Simulation summary

At the PBE0 level, C16 Zr2Ni (I4/mcm) shows a formation energy per atom of -0.3 eV atom⁻¹. Experimentally, it has a formation enthalpy of -93.61 kJ/mol (298 K, direct synthesis calorimetry).

At the PET-OMATPES (a learned potential that was trained on r2SCAN), at its own relaxed structure and not DFT's level, α-CaB4O7 shows a mean atomic volume of 10 Å³ per atom.

According to r²SCAN, hexagonal Y5Si3 (P6_3/mcm) has a formation energy per atom of -0.8 eV atom⁻¹.

At the optB86b-vdW level, rhombohedral perovskite CsGeBr3 shows a formation energy per atom of -1.2 eV atom⁻¹.

According to vdW-DF2, Bi2Ga4O9 (Pbam) has a mean atomic volume of 14 Å³ per atom. Experimentally, it has a volume of 12.27 Å³/atom (293 K, diffraction).

According to HSEsol, rutile NiF2 has a calculated band gap of 5.7 eV. Experimentally, it has a band gap of 9.0 eV.

At the PBE level, Zr2InC MAX phase shows a stiffness matrix element C33 of 216 GPa, a stiffness matrix element C44 of 72.7 GPa and a stiffness matrix element C66 of 94.0 GPa.

At the B3LYP level, monoclinic Ag7PbP3S12 (P2_1/c) (r2SCAN-optimized structure) (remark: it relaxed far from the starting structure) shows a calculated band gap of 3.0 eV. In the lab, Ag7PbP3S12 (monoclinic) shows a band gap of 2.09 eV.

According to PBE+D3, catangasite (Ca3Ga3TaSi2O14) has a stiffness matrix element C33 of 216 GPa, a stiffness matrix element C44 of 27.6 GPa and a stiffness matrix element C66 of 37.9 GPa. In the lab, it shows a C33 of 227.3 GPa (296 K, at constant electric field), a C44 of 41.7 GPa (296 K, at constant electric field) and a C66 of 38.3 GPa (4.2 K, ultrasonic pulse-echo).

According to r2SCANh, ZnO (remark: the highest of several in any direction) has a zone-centre longitudinal optic mode frequency of 588 1/cm. In experiments on it, the zone-centre LO phonon is 579 cm⁻¹ (wurtzite, E1, Raman).

At the LDA level, hexagonal Hg3AsS4Cl (P6_3mc) shows a formation energy per atom of -0.3 eV atom⁻¹.

At the MACE-MPA-0 (a learned potential that was trained on PBE), at its own relaxed structure and not DFT's level, cubic CeIn3 (Pm-3m) shows a formation energy per atom of -0.4 eV atom⁻¹. When it is measured, the formation enthalpy is -47.88 kcal/mol (AuCu3 type, 298 K, DTA).